DFT results

Formula, Symmetry, Case, Functional, Remark, Result, experiment
monoclinic Ge1 N8 Si3 Sn2, No. 6, -, PET-OMAD-S (machine-learned potential), -, formation energy -0.53 eV/atom, -
(0 0 1) monoclinic Al5 Ni1 surface, No. 10, 6.5 Å film, r2SCAN+rVV10, -, work function 4.17 eV, -
(11-20) trigonal Cd3 Se2 Te1 surface, No. 156, 4.4 Å film, GGA-PBEsol, -, mean distance to the nearest neighbour 2.600 Å; distance between the film's outermost nuclei 3.036 Å; shortest distance between two atoms 2.564 Å, -
ilmenite-type NaNbO3, R-3, "neutral O interstitial, 40-atom cell, from the pure elements", RPBE, doubtful: it includes the strain energy of another functional's geometry, formation energy 1.53 eV, -
(11-20) rhombohedral Al2 As1 Sb1 surface, No. 160, 6.3 Å film, GGA-PBE, -, surface energy 0.61 J/m2, -
tetragonal O4 Ti1 W1, No. 119, -, DFT-LDA, -, elastic constant C33 270.5 GPa; elastic constant C44 60.98 GPa; Poisson's ratio (Hill average) 0.264; longitudinal speed of sound in a polycrystal 6.868 km/s; transverse speed of sound in a polycrystal 3.890 km/s; elastic Debye temperature 586.5 K, -
(0 1 0) monoclinic Ag1 As1 Br1 Ga1 surface, No. 9, 4.2 Å film, WC, doubtful: it includes the strain energy of another functional's geometry, surface energy 0.21 J/m2, -
rhombohedral Ga1 In1 O6 Sc2, No. 146, "neutral indium on the scandium site (site 1 of 2), 40-atom cell", HSE06 hybrid DFT, -, calculated widest gap near the Fermi level 4.807 eV; calculated gap between filled and empty levels 4.807 eV, -
ferroelectric LiNbO3, R3c, "(11-20) surface, 7.8 Å film", GGA-PBE, -, mean distance to the nearest neighbour 1.879 Å; distance between the film's outermost nuclei 8.159 Å; shortest distance between two atoms 1.769 Å, -
tetragonal hafnia, -, -, GGA-PBEsol, -, calculated smallest direct gap 4.710 eV, HfO2 (phase not stated): smallest direct gap 5.9 eV
(0 1 0) monoclinic Cs1 Ga1 Se3 surface, No. 14, 6.4 Å film, GGA-PBEsol, -, surface energy 0.11 J/m2, -
wurtzite ZnO, P63mc, "(10-10) surface, 8.4 Å film", HSE06@PBE, -, calculated band gap 2.69 eV, "bulk ZnO (P63mc): band gap 3.37 eV (powder, 10 K, photoluminescence)"
1T-TiSe2, P-3m1, "sheet, 4 layers", PBE+D3(BJ), -, cleavage energy 0.61 J/m2, -
(1 0 0) monoclinic Ge2 Hf1 Si2 Ti1 surface, No. 5, 8.8 Å film, r2SCAN meta-GGA, -, work function 4.11 eV, -
(11-20) trigonal Na1 O1 S1 Y1 surface, No. 156, 8.5 Å film, HSE06@PBE, -, electron affinity 1.78 eV, -
monoclinic Mo2 Nb1 S8 W1, No. 8, "two-dimensional (2D) nanosheet, 2 layers", rev-vdW-DF2, -, density of states within about 0.2 eV of the Fermi level 0.305 states/eV per atom, -